First-principles data

PBE gives BiCa2O6Ta [#123] a formation energy of -2.14 eV/atom. In the lab, AlNi (Pm-3m) shows a formation enthalpy of -0.687 eV per atom (give or take 0.018, at room temperature, by solution calorimetry). AM05 gives AlNi [#62] (remark: doubtful: it includes the strain energy of another functional's geometry) a formation energy of -0.56 eV/atom. In experiments on HfO2 (monoclinic, P21/c), the formation enthalpy is -1144.7 kJ/mol (298 K). PBE gives HfO2 [P42/nmc] (remark: doubtful: it includes the strain energy of another functional's geometry) a formation energy of -3.40 eV/atom. PBEsol gives O18SrW6 [#191] a formation energy of -2.32 eV/atom.